DFT results

Calculations on Cu1 F6 Ge1 (P-1) (-1.5% equibiaxial strain in (001), other strain components zero) with DFT (PBEsol) yield a net magnetic moment of 0.12 μB per atom.
With WC, we obtain for Cr1 Rh4 (I4/m) a net magnetic moment of 0.32 μB per atom.
With DFT (PBEsol), we obtain for Cl6 K1 Mn1 Sc1 (P312) a net magnetic moment of 0.56 μB per atom.
With hybrid DFT (HSE06), we obtain for As2 Cu1 O4 (P4/ncc) (remark: not the ground state) a net magnetic moment of 0.14 μB per atom. When As2 Cu1 O4 (P42/mbc) is measured, the net moment is 0.15 μB/atom (at 1.85 K, by SQUID magnetometry, on randomly oriented crystals).
With MVS, we obtain for Li2CrOF5 (Cm) (on the lattice of Li2MoOF5) a net magnetic moment of 0.11 μB per atom.
Calculations on MnFeAl2 (P4/mmm) (+2% biaxial strain in the (100) plane, other dimensions held) with DFT-LDA yield a net magnetic moment of 0.59 μB per atom. Experimentally, unstrained MnFeAl2 (alloy, Pm-3m) has a saturation moment per atom of 0.4725 μB (5 K, vibrating sample magnetometry).
Calculations on Co4 Ga3 Mn1 (R-3m) with optB86b-vdW yield a net magnetic moment of 0.57 μB per atom.
Calculations on Co2 Sb2 Zr1 (I4/mmm) with DFT-LDA yield a net magnetic moment of 0.24 μB per atom.
Calculations on Fe2 In1 Mn1 (Fm-3m) with DFT-LDA (remark: not the ground state) yield a net magnetic moment of 0.52 μB per atom.
Calculations on B2 CoFe (Pm-3m) (-3% biaxial strain in the (111) plane, other dimensions held) with DFT (r2SCAN) yield a net magnetic moment of 2.37 μB per atom. When unstrained CoFe (ordered CsCl type, Pm-3m) is measured, the saturation moment per atom is 2.5 μB (298 K, atomically ordered, approximate value).
Calculations on C1 Cr1 Hf1 (P3m1) with WC yield a net magnetic moment of 0.31 μB per atom.
With PBEsol+SOC, we obtain for Al1 Fe1 O4 (P21/c) (lattice parameters set to RuAlO4 values) a net magnetic moment of 0.50 μB per atom.
With hybrid DFT (HSE06), we obtain for MnRh2Al3 (P4/mmm) a net magnetic moment of 0.52 μB per atom.
With hybrid DFT (HSE06), we obtain for Cr2 Mn1 Se4 (P-1) (-3% equibiaxial strain in (001), other strain components zero) a net magnetic moment of 0.00 μB per atom.
With DFT-LDA, we obtain for CrNi5 (Cmmm) (on the lattice of WNi5) a net magnetic moment of 0.26 μB per atom.
With DFT (r2SCAN), we obtain for Ba1 Fe1 O6 Se1 (P312) (lattice parameters set to BaFeTeO6 values) (remark: doubtful) a net magnetic moment of 0.22 μB per atom.
With AM05, we obtain for CoNiP (P-62m) (on the lattice of RhNiP) a net magnetic moment of 0.03 μB per atom.
Calculations on FePt2Mn (C2/m) with HISS (remark: doubtful: the cell isn't fully relaxed) yield a net magnetic moment of 2.14 μB per atom.
Calculations on Fe1 Pd1 Zr4 (P4/mmm) with DFT (r2SCAN) yield a net magnetic moment of 0.20 μB per atom.
Calculations on Fe5 Ni1 (P4/mmm) (uniaxial [001] strain of -3%) with rev-vdW-DF2 (remark: not the ground state) yield a net magnetic moment of 2.16 μB per atom.
Calculations on iron thiogallate (P-42m) with DFT (PBEsol) (remark: not the ground state) yield a net magnetic moment of 0.57 μB per atom.
Calculations on Cu1 Fe2 Pd4 Pt1 (Cmmm) (at 12 GPa) with DFT (PBEsol) yield a net magnetic moment of 0.93 μB per atom.
With DFT (r2SCAN), we obtain for CuAu-I-type MnPd (biaxially strained by +0.5% in the (001) plane) a net magnetic moment of 0.00 μB per atom.
With rev-vdW-DF2, we obtain for rutile vanadium(IV) oxide (biaxially strained by +0.75% in the (110) plane) a net magnetic moment of 0.33 μB per atom.
With DFT-LDA, we obtain for Cd1 Fe1 Sn1 (P4/nmm) a net magnetic moment of 0.00 μB per atom.
Calculations on Au3 Cr1 (Pm-3m) with DFT (PBEsol) yield a net magnetic moment of 1.12 μB per atom.
With optB88-vdW, we obtain for Ni1 Pd2 Zn1 (Fm-3m) (lattice parameters set to NiAu2Zn values) a net magnetic moment of 0.16 μB per atom.
Calculations on Ba1 Cr1 F6 (R-3m) (biaxially strained by -0.5% in the (0001) plane) with DFT (PBEsol) yield a net magnetic moment of 0.25 μB per atom.
With BLYP, we obtain for Lu1 Mn2 O6 (P-31m) a net magnetic moment of 0.56 μB per atom.
With r2SCAN+rVV10, we obtain for Cu1 F6 Pt1 (R-3) a net magnetic moment of 0.12 μB per atom.
Calculations on Al1 Mn1 Pb1 (I4mm) with HISS (remark: doubtful: it relaxed to a cell whose proportions differ from the given one's by over 8%) yield a net magnetic moment of 1.42 μB per atom.
With DFT-LDA, we obtain for Mo1 O8 W1 Y2 (C2) a net magnetic moment of 0.12 μB per atom.